Calculated properties

With hybrid DFT (HSE06), we obtain for Ga substituting for Mg (site 2 of 2) in Mg2SnSiAs4 in I-4 (1 in 10) a calculated maximum bandgap in the neighbourhood of the Fermi energy of 1.597 eV and a calculated HOMO-LUMO energy gap ΔEHL of 0.000 eV.
Calculations on a neutral zirconium-on-hafnium antisite defect (Zr_Hf) in HfZr3Sn2N2 in #156 (32-atom supercell) with DFT (r2SCAN) yield an average outward displacement of the defect's nearest neighbors of 0.047 Å and a maximum host-atom displacement of 0.047 Å.
With r²SCAN+D3(BJ), we obtain for a two-dimensional (2D) nanosheet of Y2GeCl2 in #166 (2-layer) an ionization potential (IP) of 4.4 eV.
Calculations on a (110)-oriented Cu2HgSiSe2Te2 surface in #42 (5.9-Å-thick slab) with HISS yield a calculated electronic band gap of 0.9 eV.
Calculations on Fe substituting for Ni in ZrNiBi in F-43m (1 in 8) with hybrid DFT (HSE06) yield an energy of substitution of 1.1 eV.
Calculations on the (100) surface of TiVC in I-4m2 (8.2 Å film) with rMS-RPBEl (remark: doubtful: it includes the strain energy of another functional's geometry) yield a surface energy per unit area of 2.0 J/m^2.
With DFT (PBEsol), we obtain for the (010) surface of Fe2P2O7 (iron(II) pyrophosphate) in #12 (4.0-Å-thick slab) an ionization potential (IP) of 4.8 eV.
With r²SCAN+SOC, we obtain for a tin atom occupying a gallium lattice site (Sn_Ga) in V6PtGa in #200 (1/4 substitution) an energy of substitution of 0.9 eV.
Calculations on Sc3AgIn2 in #123 with DFT (r2SCAN) yield a formation energy from the elements of -0.5 eV/atom.
Calculations on Cd2SnSe3S in #8 with DFT (r2SCAN) yield an average volume per atom of 29 Å3/atom.
With DFT (r2SCAN), we obtain for Y4HfC3N2 in #8 a near-Fermi-level density of states (DOS, window half-width ≈ 0.4 eV) of 0.473 states/eV per atom and an energy relative to the composition-weighted average of Y4HfN5 and Y4HfC5 in their I4/m forms of -2.543 meV per atom.
Calculations on a (010)-oriented Nb11Mo surface in #65 (6.9-Å-thick slab) with DFT (PBEsol) yield a near-Fermi-level density of states (DOS, window half-width ≈ 0.2 eV) of 1.257 states/eV per atom.
With BEEF-vdW, we obtain for the (001) surface of Ti2TaNb8 in C2/m (12.3 Å film) a near-Fermi-level density of states (DOS, window half-width ≈ 0.2 eV) of 1.504 states/eV per atom.
Calculations on a silicon atom occupying a bismuth lattice site (Si_Bi) in Ba3BiO in #166 (1/7 substitution) with r²SCAN+D4 yield a near-Fermi-level density of states (DOS, window half-width ≈ 0.4 eV) of 0.473 states/eV per atom.
Calculations on CdSnO3 in Pnma with HSE03 yield a calculated electronic band gap of 2.4 eV. Experiment gives CdSnO3 (Pnma) an optical gap of 3.0 eV (at an unstated temperature).
Calculations on AgBi3O4Br2 in #38 with DD-r²SCANH yield a calculated maximum bandgap in the neighbourhood of the Fermi energy of 3.529 eV and a calculated HOMO-LUMO energy gap ΔEHL of 3.529 eV.
Calculations on a (10-11)-oriented MgAgCl3 surface in #148 (10.7-Å-thick slab) with DFT (PBEsol) yield an electron affinity of 3.7 eV.
Calculations on a nickel atom occupying a platinum lattice site (Ni_Pt) (4-fold site) in Sr2Pt3AgSn4 in #115 (1/12 substitution) with SOGGA11 (remark: doubtful: it includes the strain energy of another functional's geometry) yield an energy of substitution of 0.9 eV.
Calculations on a neutral aluminum-on-cobalt antisite defect (Al_Co) in CoAl3 in #136 (32-atom supercell) with DFT (r2SCAN) yield a near-Fermi-level density of states (DOS, window half-width ≈ 0.4 eV) of 0.351 states/eV per atom.
Calculations on a neutral cadmium self-interstitial (Cd_i) in CdHgZn6Se8 in #111 (32-atom supercell) with PBEsol0 yield a calculated HOMO-LUMO energy gap ΔEHL of 0.823 eV.
Calculations on a (110)-oriented Rh3Cu7 surface in #12 (7.0-Å-thick slab) with hybrid DFT (HSE06) yield a calculated electronic band gap of 0.0 eV.
Calculations on the (110) surface of Ir3PtAl4 in P4/mmm (4.1 Å film) with DFT (r2SCAN) yield a near-Fermi-level density of states (DOS, window half-width ≈ 0.2 eV) of 0.539 states/eV per atom.
Calculations on Hf substituting for V in Ca3V2O8 in C2/m (1 in 8) with r²SCAN+D3(BJ)-ATM yield a net spin magnetization integrated over the cell of 1 μ_B and a maximum site-projected spin moment of 0.722 μ_B.
Calculations on CoNi5 in #187 with DFT (PBEsol) yield an average volume per atom of 10 Å3/atom.
With hybrid DFT (HSE06), we obtain for a (100)-oriented orthorhombic EuCrO3 surface (8.1-Å-thick slab) (remark: not the ground state; doubtful: it includes the strain energy of another functional's geometry) a surface energy per unit area of 1.5 J/m^2.
With DFT (r2SCAN), we obtain for a manganese atom occupying a copper lattice site (Mn_Cu) in stannite-type copper zinc tin selenide (1/8 substitution) an energy of substitution of -0.6 eV.
Calculations on H substituting for O (site 5 of 8) in BaHf2O5 in C2/m (1 in 30) with SevenNet-0 (machine-learned potential) yield an energy of substitution of 4.4 eV.
With hybrid DFT (HSE06), we obtain for a phosphorus atom occupying an oxygen lattice site (P_O) (site 4 of 4) in YScTa2O8 in #5 (1/16 substitution) a calculated HOMO-LUMO energy gap ΔEHL of 1.537 eV, a net spin magnetization integrated over the cell of 1 μ_B and a maximum site-projected spin moment of 0.340 μ_B.
With r²SCAN+SOC, we obtain for a sodium atom occupying a silicon lattice site (Na_Si) in Mn5Si3-type Y5Si3 (1/12 substitution) (remark: doubtful: it includes the strain energy of another functional's geometry) an energy of substitution of 4.0 eV.
With DFT (PBEsol), we obtain for the (100) surface of NiSi in Pmmn (7.4 Å film) a near-Fermi-level density of states (DOS, window half-width ≈ 0.2 eV) of 0.479 states/eV per atom.
Calculations on a (110)-oriented NaCNS surface in #62 (9.6-Å-thick slab) with DFT (LDA) (remark: doubtful: it includes the strain energy of another functional's geometry) yield a surface energy per unit area of 0.3 J/m^2.
Calculations on P substituting for O (next to 4 Ta) in Mg3Ta6O11 in P-3m1 (1 in 22) with SevenNet-l3i5 (machine-learned potential) yield an energy of substitution of 4.7 eV.